crystal, space group, case, functional, electron affinity (EA) [eV], measured
(11-20) ordered In₀.₂Ga₀.₈As₀.₈Sb₀.₂ surface, R3m, 6.2-Å-thick slab, PBE+D3(BJ), 4.54, -
CdZnSeTe, R3m, "(11-20) surface, 12.7 Å film", PBE+D4, 3.95, -
In2GaPAs2, Imm2, "(100) surface, 6.3 Å film", DFT (PBE), 4.46, -
O6 Se1 Te1, C2, "2D slab, 1-layer-thick film", PBE+D3(BJ), 6.73, -
(10-10) 4H-silicon carbide surface, -, H-terminated 8.0 Å slab, DFT (PBE), 2.29, -
(11-20) ordered GaP₀.₅As₀.₅ surface, P3m1, 7.8-Å-thick slab, PBE+D3(BJ), 3.66, -
wurtzite GaN, P63mc, "(10-10) surface, 13.8 Å film", HSE06@PBE, 3.67, "electron affinity = 4.06 eV ((10-10) face, scanning tunnelling spectroscopy in vacuum)"
(010) ordered In₀.₂₅Ga₀.₂₅Al₀.₅N surface, Cm, 6.4-Å-thick slab, DFT (PBEsol), 4.07, -
BiInSe₃ (bismuth indium selenide), P2₁/m, "2D slab, 2-layer", PBEsol+D3, 5.14, -
SnO, Pmn21, "sheet, 2 layers", r2SCAN+rVV10, 3.15, "SnO (P4/nmm): electron affinity = 3.8 eV (printed film about 4 nm thick, UPS)"
(010) Cd2 Hg1 S1 Te2 surface, Imm2, 6.7-Å-thick slab, HSE06@PBE, 4.18, -
NaAuTe (sodium gold telluride), P6₃/mmc, "(11-20) surface plane, 4.7-Å-thick slab", DFT (PBE), 3.04, -
(010) Al1 In2 P2 Sb1 surface, Imm2, 10.7-Å-thick slab, DFT (r2SCAN), 4.14, -
Ga2AlAs2Sb, I-4m2, "(100) surface, 8.4 Å film", hybrid DFT (HSE06), 3.72, -
Cs2WCl6, -, "(110) film, about 7 Å thick, with Br for the outermost Cl", hybrid DFT (HSE06), 4.35, -
ZrO2, -, "(100) film, about 10 Å thick", DFT (PBE), 3.71, -